With PBEsol, we obtain for AlGaAsSb (Pmc21) a theoretical band-gap energy of 0.15 eV.
With HSE06, we obtain for MgCuAgSiTe4 (I-4) (on the lattice of AgCuCdSiTe4) a theoretical band-gap energy of 1.48 eV.
Calculations on Al2NiPt (Cm) with r2SCAN yield a theoretical band-gap energy of 0.00 eV.
With HISS, we obtain for Mo3C (Immm) a theoretical band-gap energy of 0.00 eV.
In the lab, RhMo (phase not stated) shows a band gap of 0 eV (a metal, no gap). Calculations on B19 RhMo with HSE06 yield a theoretical band-gap energy of 0.00 eV.
With LDA, we obtain for CoIr5 (P4/mmm) a theoretical band-gap energy of 0.00 eV.
Calculations on AlInS2 (C2/c) with r2SCAN yield a theoretical band-gap energy of 0.88 eV.
Calculations on Al3InSb4 (R3m) with HISS yield a theoretical band-gap energy of 1.66 eV.
With HSE12s, we obtain for GaLuB2O6 (R-3) a theoretical band-gap energy of 7.30 eV.
With HSE06, we obtain for RhIrBaC2 (I-4m2) (on the lattice of BaIrRhB2) a theoretical band-gap energy of 0.00 eV.
With r2SCAN, we obtain for Al4GaPdSc (P4/mmm) a theoretical band-gap energy of 0.00 eV.
Calculations on ZnCd2CaSe4 (R3m) with HSE06 yield a theoretical band-gap energy of 1.78 eV.
Calculations on Mg2ScPd2 (C2/m) (+1.6% uniaxial strain along [001]) with HISS+SOC (remark: doubtful: it relaxed to a cell whose proportions differ from the given one's by over 8%) yield a theoretical band-gap energy of 0.00 eV.
Calculations on HfAgCsF6 (P312) (+6.75% shear strain between [1-100] and [11-20]) with HSE06 yield a theoretical band-gap energy of 5.44 eV.
With WC, we obtain for Sn3La6O2 (I4/mmm) a theoretical band-gap energy of 0.00 eV.
When unstrained TiSi2 (Fddd) is measured, the band gap is 0 eV (a metal, no gap). Calculations on C54 TiSi2 (-1.2% uniaxial strain along [100]) with PBEsol yield a theoretical band-gap energy of 0.00 eV.
With HSE06, we obtain for Mg4PtAgGe2 (P-6m2) a theoretical band-gap energy of 0.00 eV.
With HSE06, we obtain for ZrHf2N (Cmmm) (+2.4% uniaxial strain along [010], other dimensions held) a theoretical band-gap energy of 0.00 eV.
With TM, we obtain for BrF5 (Cmc21) (at 4.5 GPa) a theoretical band-gap energy of 3.52 eV.
Calculations on Na8SeS3 (Pm-3m) with evGW0@r2SCAN yield a theoretical band-gap energy of 4.45 eV.
With HSE06, we obtain for Ruddlesden-Popper ZrBa2O4 (at 9 GPa) a theoretical band-gap energy of 4.63 eV.
With HSE06, we obtain for Hg2Cd2Se3Te (Pm) (+0.75% biaxial strain in the (100) plane) a theoretical band-gap energy of 0.31 eV.
Calculations on WNbSi (Pnma) with HSE06 yield a theoretical band-gap energy of 0.00 eV.
With PBEsol, we obtain for AlGa4PAs4 (R3m) (-0.75% biaxial strain in the (0001) plane) a theoretical band-gap energy of 0.76 eV.